1. beta-GaSe: HSE06+D3 calculated band gap 1.66 eV; vs observed: band gap = 2.0 eV
2. MgCu5Cd4 (P4/mmm), (210) surface: DFT-r2SCAN surface energy 1.11 J/m2
3. GeTe2 (P-3m1), (11-22) surface: DFT-PBEsol surface energy 0.35 J/m2
4. low cristobalite (SiO<sub>2</sub>): DFT-r2SCAN volume 14.3 Å³/atom; vs observed: volume = 14.36 Å³/atom (301 K, diffraction)
5. TlF (Cmcm): HSE06 with spin-orbit coupling where it matters, at 300 K density-of-states mass of the holes in HSE06 2.05 mₑ
6. orthorhombic MnFe<sub>2</sub>TiO<sub>6</sub> (Pna2<sub>1</sub>, no. 33): r²SCAN+U net moment 0.00 μB/atom
7. tetragonal Tl<sub>3</sub>MoF<sub>6</sub> (I4/m, no. 87): DFT-r2SCAN (remark: the magnetic order is undecided) net moment 0.30 μB/atom
8. tetragonal Ag₂MgSiTe₄ (I-4): DFT-HSE06 calculated band gap 1.75 eV
9. orthorhombic ZnGa<sub>2</sub>GeN<sub>4</sub> (Pmn2<sub>1</sub>, no. 31), temperature: 300: DFT-HSE06 lattice thermal conductivity in its best direction at 300 K by the Boltzmann equation in HSE06 96.50 W/(m K), mean lattice thermal conductivity with one isotope of each element at 300 K by the Boltzmann equation in HSE06 100.39 W/(m K), share of the heat-carrying phonons' scattering that is by four-phonon collisions at 300 K by the Boltzmann equation in HSE06 3.2 %, free path beyond which half of the heat is carried at 300 K by the Boltzmann equation in HSE06 566.7 nm, lattice thermal conductivity along a at 300 K by the Boltzmann equation in HSE06 89.11 W/(m K), lattice thermal conductivity along b at 300 K by the Boltzmann equation in HSE06 90.75 W/(m K)
10. orthorhombic LiRu<sub>7</sub>N (Imm2, no. 44), non-spin-polarized: DFT-r2SCAN density 10.72 g/cm³, cohesive energy 5.67 eV/atom, states at Fermi level 0.721 per eV per atom
11. monoclinic La<sub>2</sub>GaN<sub>3</sub> (C2/c, no. 15): r²SCANh electronic permittivity 7.15, lowest optical vibration at Γ 63 cm⁻¹, highest vibration at Γ, with the longitudinal shift 818 cm⁻¹
12. rhombohedral CuBe<sub>4</sub>CoO<sub>6</sub> (R3m, no. 160): r²SCAN+U bulk modulus 216 GPa